{"formula": "orthorhombic Na2TeO3", "sg": "Pma2", "case": "(100) surface, film thickness 5.3 Å", "xc": "DFT (PBE)", "ionization potential (IP) [eV]": 4.0}
{"formula": "orthorhombic PdNiGe2", "sg": "Pmn21", "case": "Ni_{i}^0 defect, 32-atom simulation cell, with respect to the elemental phases", "xc": "DFT (PBEsol)", "defect formation energy [eV]": 0.2}
{"formula": "rhombohedral KYS2", "sg": "R-3m", "xc": "r2SCAN meta-GGA", "average volume per atom [Å³ per atom]": 26, "experiment": "volume 25.54 Å³/atom (293 K, diffraction)"}
{"formula": "BeZnO2", "sg": "I-42d", "case": "(110) surface, 4.5 Å film", "xc": "DFT (PBEsol)", "surface energy [J/m2]": 1.3}
{"formula": "NbSe2", "sg": "P63/mmc", "case": "sheet, 4 layers", "xc": "DFT (PBE)", "average DOS within approximately ±0.2 eV of the Fermi level [states/eV per atom]": 0.857}
{"formula": "monoclinic Be6TeSe5", "sg": "Cm", "xc": "DFT-LDA", "hole effective mass (harmonic mean over directions) [m₀]": 0.345, "highest Γ-point phonon frequency of the simulation cell [1/cm]": 567.3, "mixing energy relative to BeSe and BeTe in the F-43m structure [meV per atom]": 18.54}
{"formula": "B1 LiCl", "case": "(110) surface, film thickness 20.0 Å", "xc": "RPBE", "ionization potential (IP) [eV]": 6.7}
{"formula": "hexagonal YSc3B8", "sg": "P6/mmm", "case": "N_{B} defect (site 1 of 2), 1/16 substitution", "xc": "LAK", "average DOS within approximately ±0.4 eV of the Fermi level [states/eV per atom]": 0.250}
{"formula": "orthorhombic Cu2InAl3", "sg": "Fmm2", "case": "(110) surface, film thickness 4.3 Å", "xc": "PBEsol+D3(BJ)", "remark": "doubtful: it includes the strain energy of another functional's geometry", "surface energy [J/m2]": 1.6}
{"formula": "Ti2PtAu", "sg": "P4/mmm", "case": "(110) surface, 8.0 Å film", "xc": "DFT (PBEsol)", "mean NN distance [angstrom]": 2.684, "film thickness (nucleus to nucleus) [angstrom]": 6.124, "closest atom–atom distance [angstrom]": 2.610}
{"formula": "α-quartz SiO2", "sg": "P3121", "case": "V_{O}^0 defect, 27-atom supercell, O-rich conditions", "xc": "DFT (PBEsol)", "defect formation energy [eV]": 5.4}
{"formula": "NbS2", "case": "2D sheet", "xc": "DFT (PBE)", "remark": "doubtful", "average DOS within approximately ±0.4 eV of the Fermi level [states/eV per atom]": 0.678}
{"formula": "triclinic Li9Al4", "sg": "P-1", "xc": "DFT (PBEsol)", "average DOS within approximately ±0.4 eV of the Fermi level [states/eV per atom]": 0.267}
{"formula": "monoclinic LiAsSe2", "sg": "C2/m", "case": "(110) surface, film thickness 10.9 Å", "xc": "DFT (PBEsol)", "ionization potential (IP) [eV]": 5.1}
{"formula": "FeSi-type RuSi", "sg": "P213", "case": "Fe_{Ru} defect, 1/32 substitution", "xc": "PET-OMat-S (machine-learned potential)", "energy of substitution [eV]": 0.4}
{"formula": "1T-SnSe2", "sg": "P-3m1", "case": "sheet, 1 layer", "xc": "PBE+D3(BJ)", "theoretical band gap [eV]": 0.8, "experiment": "bulk SnSe2 (P-3m1): band gap 1.0 eV"}